Calculations on MgIn2GeO6 (space group R3) with GGA-PBEsol yield an energy of formation of -1.94 eV per atom. Calculations on cesium telluride (space group Fm-3m) with GGA-PBEsol yield an energy of formation of -1.03 eV per atom. In experiments on Cs2Te (Pnma), the formation enthalpy is -363 kJ/mol (at 298.15 K, by solution calorimetry). Calculations on SrSnHf2O6 (space group P4/mmm) (4 GPa) with GGA-PBE yield a calculated smallest direct gap of 3.112 eV. With GGA-PBEsol, we obtain for NaSb (space group P6_3/mmc) (from an initial WZ structure) (remark: doubtful) a mean Fermi velocity of 3.484 10⁵ m/s. With GGA-PBEsol, we obtain for Ge2N2O (space group Imm2) (remark: doubtful) a mean distance to the nearest neighbour of 1.793 Å. With RPBE, we obtain for Fe3N (space group P6322) (remark: doubtful: it includes the strain energy of another functional's geometry) an energy of formation of 0.02 eV per atom. Calculations on rutile HfO2 (space group P42/mnm) with optB88-vdW yield a volume of 12.5 Å³ per atom. As measured, HfO2 (P21/c) has a volume of 11.53 Å³/atom (diffraction). Calculations on V3Mn3Sn2 (space group Pm) (-2% uniaxial strain along [010]) with GGA-PBE (remark: doubtful) yield a net moment of 0.56 μB per atom. Calculations on Li9Sn4 (space group P63/mmc) (+1.6% biaxial strain in the (0001) plane, other dimensions held) with PET-MAD-S 1.6 (machine-learned potential) yield an energy relative to the unstrained cell of 2.392 meV/atom and a mean in-plane stress, positive in tension of 1.226 GPa. With PBE+U, we obtain for LiScNiF6 (space group P321) an energy of formation of -3.38 eV per atom. Calculations on Pb6OTe5 (space group C2/m) (under biaxial strain of +2.4% in the (001) plane) with HSE06@PBE yield a calculated band gap of 0.90 eV. Calculations on Cd3WS6 (space group Fm-3m) with TPSS yield a density of states within about 0.2 eV of the Fermi level of 0.781 states/eV per atom. With vdW-DF-cx, we obtain for SrTi2HfO6 (space group R32) a net moment of 0.15 μB per atom. Calculations on CoRuGeSi (space group Pm) with PET-OMat-S (machine-learned potential) (remark: without LO-TO splitting) yield a top optical phonon of 429 cm⁻¹. Calculations on ordered Sn0.125Si0.875 (space group P3m1) (under biaxial strain of -2% in the (0001) plane) with GGA-PBEsol yield a lattice constant a of 3.837 Å, a lattice constant c of 13.11 Å, a density of 3.132 g/cm³, a mean distance to the nearest neighbour of 2.363 Å, a shortest distance from Sn to its first shell of neighbours of 2.489 Å and a longest distance from Sn to its first shell of neighbours of 2.579 Å. With GGA-PBEsol, we obtain for Ba2SrTi3O9 (space group Amm2) an energy of formation of -3.24 eV per atom.